First-principles data

NiSn (Pnma), -2.25% uniaxial strain along [001] by BLYP => DOS near E$_{F}$ (about ±0.2 eV) 0.289 states/eV per atom
YSe (#225), cell parameters taken from YS by optB88-vdW => DOS near E$_{F}$ (about ±0.2 eV) 0.427 states/eV per atom, mean magnitude of the group velocity on the Fermi surface 9.604 10⁵ m/s
TaNb2C3 (Immm), on the lattice of TaNb2N3 by LDA => DOS near E$_{F}$ (about ±0.2 eV) 0.309 states/eV per atom
CuO (#131), +1% equibiaxial strain in (001) by PBE => DOS near E$_{F}$ (about ±0.2 eV) 0.559 states/eV per atom, mean magnitude of the group velocity on the Fermi surface 2.956 10⁵ m/s, energy relative to the unstrained structure 0.731 meV/atom, mean in-plane stress (negative in compression) 1.852 GPa
PtMoTe$_{4}$ (#187), -1% equibiaxial strain in (0001) by rev-vdW-DF2 => DOS near E$_{F}$ (about ±0.2 eV) 0.419 states/eV per atom, mean in-plane stress (negative in compression) -0.642 GPa
D023 ZrAl3 (I4/mmm), +1.5% biaxial strain in the (001) plane by PBE => DOS near E$_{F}$ (about ±0.2 eV) 0.288 states/eV per atom, energy relative to the unstrained structure 6.010 meV/atom, mean in-plane stress (negative in compression) 3.502 GPa
SiGe (P63/mmc) by GFN1-xTB (tight binding) => DOS near E$_{F}$ (about ±0.2 eV) 0.495 states/eV per atom, mean magnitude of the group velocity on the Fermi surface 6.307 10⁵ m/s, energy relative to the I$\bar{4}$m2 phase 387.9 meV/atom
WPtS$_{2}$Se$_{2}$ (#12), under an applied pressure of 3 GPa by r2SCAN+rVV10 => DOS near E$_{F}$ (about ±0.2 eV) 0.425 states/eV per atom
PtPd$_{2}$Ni$_{3}$Si$_{3}$ (#6), -1% equibiaxial strain in (001) by PBEsol => DOS near E$_{F}$ (about ±0.2 eV) 0.230 states/eV per atom
HfMo$_{3}$N$_{4}$ (#164) by AM05+SOC => DOS near E$_{F}$ (about ±0.2 eV) 0.364 states/eV per atom
Ba$_{2}$TiNbO$_{6}$ (#123) by SCAN => DOS near E$_{F}$ (about ±0.2 eV) 0.201 states/eV per atom
TaW$_{5}$Mo$_{2}$ (#6), -2% equibiaxial strain in (010) by rev-vdW-DF2 => DOS near E$_{F}$ (about ±0.2 eV) 0.450 states/eV per atom
WC-type NbN, +1.5% equibiaxial strain in (11$\bar{2}$0) by revPBE+SOC => DOS near E$_{F}$ (about ±0.2 eV) 0.099 states/eV per atom
Cu$_{5}$FBr$_{4}$ (#139), under an applied pressure of 9 GPa by WC => DOS near E$_{F}$ (about ±0.2 eV) 0.042 states/eV per atom
IrPt$_{2}$NiSi$_{4}$ (#6), +1.5% equibiaxial strain in (100) by r2SCAN => DOS near E$_{F}$ (about ±0.2 eV) 0.236 states/eV per atom
ScAlAs2 (P4/mmm) by LDA (remark: doubtful) => DOS near E$_{F}$ (about ±0.2 eV) 0.212 states/eV per atom
MgZrRuAl (F-43m), on the lattice of MgZrRuGa by PBEsol => DOS near E$_{F}$ (about ±0.2 eV) 0.741 states/eV per atom, mean magnitude of the group velocity on the Fermi surface 3.384 10⁵ m/s
Pd$_{2}$Ge (#194), under an applied pressure of 2.5 GPa by rSCAN => DOS near E$_{F}$ (about ±0.2 eV) 0.456 states/eV per atom
W$_{2}$CoPt (#25) by r2SCAN => DOS near E$_{F}$ (about ±0.2 eV) 0.526 states/eV per atom, mean magnitude of the group velocity on the Fermi surface 4.835 10⁵ m/s
MoPd$_{2}$NiGe$_{2}$ (#115), -2.4% biaxial (100) strain at constant perpendicular cell length by PBEsol (remark: doubtful: the cells may differ in a second way, such as a distortion that only some of them made, so their differences needn't come from the stated change) => DOS near E$_{F}$ (about ±0.2 eV) 0.927 states/eV per atom, energy relative to the unstrained structure 21.64 meV/atom
Fe$_{2}$Pt$_{3}$Ni$_{3}$ (#65), under an applied pressure of 20 GPa by LDA => DOS near E$_{F}$ (about ±0.2 eV) 0.992 states/eV per atom, spin polarization near the Fermi level -49.31 %, highest spin magnetic moment among all atomic sites 2.866 Bohr magnetons
fcc Ni by r2SCAN => DOS near E$_{F}$ (about ±0.2 eV) 1.273 states/eV per atom, mean magnitude of the group velocity on the Fermi surface 3.437 10⁵ m/s, spin polarization near the Fermi level -77.55 %, highest spin magnetic moment among all atomic sites 0.738 Bohr magnetons; vs measured: ordered moment = 0.62 μB (for Ni, neutron scattering)
cubic CaRuO$_{3}$, cell parameters taken from SrRuO$_{3}$ by PBEsol => DOS near E$_{F}$ (about ±0.2 eV) 0.475 states/eV per atom, spin polarization near the Fermi level 2.37 %, highest spin magnetic moment among all atomic sites 0.985 Bohr magnetons
Ge$_{2}$Sb$_{2}$Te, nanosheet by PBEsol (remark: doubtful) => DOS near E$_{F}$ (about ±0.2 eV) 0.492 states/eV per atom
Ta$_{2}$V$_{3}$CN$_{4}$ (#156) by r2SCAN => DOS near E$_{F}$ (about ±0.2 eV) 0.345 states/eV per atom
NbSiC$_{2}$ (#186) by optB88-vdW => DOS near E$_{F}$ (about ±0.2 eV) 0.423 states/eV per atom
NbWS2Se2 (P-6m2), +3% uniaxial strain along [0001], other dimensions held by GFN1-xTB (tight binding) => DOS near E$_{F}$ (about ±0.2 eV) 0.839 states/eV per atom, energy relative to the unstrained structure 3.776 meV/atom, applied uniaxial stress (σ > 0 for tension) 2.030 GPa
ScWC$_{2}$ (#194) by BLYP => DOS near E$_{F}$ (about ±0.2 eV) 0.711 states/eV per atom
HfNb$_{2}$VC$_{4}$ (#160) by PBEsol => DOS near E$_{F}$ (about ±0.2 eV) 0.404 states/eV per atom
Ga$_{3}$InBi$_{4}$ (#8) by PBE (remark: doubtful) => DOS near E$_{F}$ (about ±0.2 eV) 0.084 states/eV per atom
MnFeCo$_{2}$Ni$_{4}$ (#25), +1.5% equibiaxial strain in (001) by PBEsol => DOS near E$_{F}$ (about ±0.2 eV) 1.039 states/eV per atom, spin polarization near the Fermi level -10.20 %, highest spin magnetic moment among all atomic sites 2.806 Bohr magnetons, energy relative to the unstrained structure 3.610 meV/atom, mean in-plane stress (negative in compression) 3.389 GPa
ZrNbO$_{4}$ (#115) by LAK => DOS near E$_{F}$ (about ±0.2 eV) 0.670 states/eV per atom